First-principles data

[r2SCAN+U] triclinic Li₂CoFe₃O₆ (P1): site magnetic moment (max.) = 3.96 μ_B, volume magnetization μ0M = 0.10 T, energy gain of the FM state over the most stable alternative spin configuration = -81 meV per magnetic atom
[r²SCAN] monoclinic La₂CoOs₃B₄ (C2): net magnetic moment μ = 0.0 Bohr magnetons per atom
[r²SCAN] tetragonal ThUF₉ (P422) (remark: the magnetic order is undecided): site magnetic moment (max.) = 0.87 μ_B, volume magnetization μ0M = 0.08 T, energy gain of the FM state over the most stable alternative spin configuration = 0.1 meV per magnetic atom
[r²SCAN] orthorhombic TaMn₆Ir₆ (Cmmm): average volume per atom = 14 Å^3/atom
[r2SCAN+rVV10] hexagonal YBeNS (P6₃mc): net magnetic moment μ = 0.0 Bohr magnetons per atom
[GGA-PBE] AgHgF8 (P-1): site magnetic moment (max.) = 0.25 μ_B, volume magnetization μ0M = 0.07 T, abs((N_↑ − N_↓)/(N_↑ + N_↓)) at EF = 93 %, energy gain of the FM state over the most stable alternative spin configuration = 2 meV per magnetic atom
[r2SCAN+rVV10] NaTiVO5 (Pmn21): elastic shear modulus = 36 GPa, modulus of elasticity = 91 GPa
[r2SCAN+rVV10] monoclinic RbMn₃CrO₈ (Cm): average volume per atom = 11 Å^3/atom
[r2SCAN+rVV10] rhombohedral SrSn₂P₂ (R3̄m): E_form = -0.6 eV/atom
[AFQMC on cohesion (against r2SCAN+rVV10)] cubic CsCdCl₃: AFQMC correction to E_coh = -0.08 eV/atom
[r2SCAN+U] Cs2MnPdF6 (Fm-3m): site magnetic moment (max.) = 4.15 μ_B, volume magnetization μ0M = 0.21 T, energy gain of the FM state over the most stable alternative spin configuration = 49 meV per magnetic atom
[r2SCAN+rVV10] monoclinic PaOCl₃ (C2/m): net magnetic moment μ = 0.0 Bohr magnetons per atom
[GGA-PBE] rhombohedral ZnCN₂ (R3̄m): theoretical min. direct gap = 3.24 eV
[GGA-PBE] hexagonal TmMgIn (P6̄2m): bulk modulus K = 56 GPa
[r²SCAN] monoclinic Na₃Ni₂O₅ (C2/m): site magnetic moment (max.) = 0.94 μ_B, volume magnetization μ0M = 0.15 T, abs((N_↑ − N_↓)/(N_↑ + N_↓)) at EF = 32 %, energy gain of the FM state over the most stable alternative spin configuration = 7 meV per magnetic atom
[r²SCAN] tetragonal Ra₂IrO₅ (P4/mmm): E_form = -1.9 eV/atom
[r²SCAN] Ba3Rh2CuAs3 (P-62m): ρ_calc = 6.60 g cm⁻³, E_coh = 4.15 eV/atom, electronic DOS g(EF) = 0.90 per eV per atom
[r²SCAN] tetragonal KNaWO₂F₄ (P4/nmm): net magnetic moment μ = 0.0 Bohr magnetons per atom
[r²SCAN] Cs2Cd3Te4 (Ibam): E_form = -0.9 eV/atom
[r²SCAN] tetragonal LiSc₂Si₂ (P4/mbm): average volume per atom = 18 Å^3/atom
[r2SCAN+rVV10] triclinic K₃CrS₂F₄ (P1̄): net magnetic moment μ = 0.0 Bohr magnetons per atom
[r2SCAN+rVV10] rock-salt GaN (Fm3̄m): net magnetic moment μ = 0.0 Bohr magnetons per atom
[r2SCAN+rVV10] monoclinic NiPSe₃ (C2/m): site magnetic moment (max.) = 1.32 μ_B, volume magnetization μ0M = 0.00 T, energy gain of the FM state over the most stable alternative spin configuration = -63 meV per magnetic atom
[r²SCAN] double perovskite La₂CuIrO₆ (P2₁/c): site magnetic moment (max.) = 0.58 μ_B, abs((N_↑ − N_↓)/(N_↑ + N_↓)) at EF = 100 %; vs expt.: La2CuIrO6 (triclinic double perovskite, P-1): ordered moment = 0.69 μB (for Cu, 1.6 K, neutron powder diffraction)